DFT results

Al3BSb2As2 [Pmm2] by MACE-MPA-0 (machine-learned potential) → Hill-averaged shear modulus G_H 26.40 GPa, VRH-averaged elastic modulus E 70.12 GPa, polycrystalline Poisson's ratio ν (Hill average) 0.328, empirical Vickers hardness estimate 3.987 GPa, polycrystalline P-wave velocity 4.923 km/s, isotropic aggregate V_S 2.492 km/s
Ba3ZrHf2O9 [P4/mmm], +1% biaxial strain in the (001) plane, other dimensions held by PBE → m_e* 0.51 m₀
LuNi2Si2 [I4/mmm], (001) biaxial strain, ε = -2% by PET-MAD-S 1.6 (machine-learned potential) → min. optical phonon freq. at Γ (imag. as negative) 133.7 cm⁻¹
ZrP [P63/mmc], on the lattice of ZrAs by PBEsol (remark: without LO-TO splitting) → top zone-centre optical mode 342 cm⁻¹
Pt2Co2SiGe3 [Pm] by r2SCAN → N(E) within ~0.2 eV of E_F 0.177 states/eV per atom
ScFeAl2O6 [P-3m1] by PBEsol (remark: not the ground state) → ρ 4.135 g/cm^3, average nearest-neighbor distance 1.904 angstrom, lattice parameter a 3.167 angstrom, lattice parameter c 11.59 angstrom, average of the 6 shortest interatomic distances from the Fe site 2.077 angstrom
C [R-3m] by HSE06 → calculated band gap 0.0 eV [measured: C (diamond, Fd-3m): band gap 5.4 eV (298 K)]
TiTa [Cmmm], ε = +3% along [100], all other strain components zero by PBEsol → average nearest-neighbor distance 2.834 angstrom, shortest bond length from Ta to its first coordination sphere 2.834 angstrom, longest Ta bond length in the first coordination shell 2.834 angstrom
kieserite-type MgH2SeO5 [C2/c], +1.5% uniaxial strain along [010] by PBE → longest Se bond length in the first coordination shell 1.685 angstrom, average transverse strain -0.448 %
Li2SiO3 [Cmc21], (001) biaxial strain, ε = -3.6% by r2SCAN → volume per atom 9 Å³ per atom [measured: unstrained Li2SiO3 (Cmc21): volume 9.83 Å³/atom (298 K, diffraction)]
CdHgCl4 [P-4m2] by PET-OMat-S+D3(BJ) (machine-learned potential) → volume per atom 26 Å³ per atom
Ta3NbO10 [Pmm2], +1% biaxial strain in the (100) plane by PBE → longest Nb bond length in the first coordination shell 2.192 angstrom, (100) out-of-plane strain -0.182 %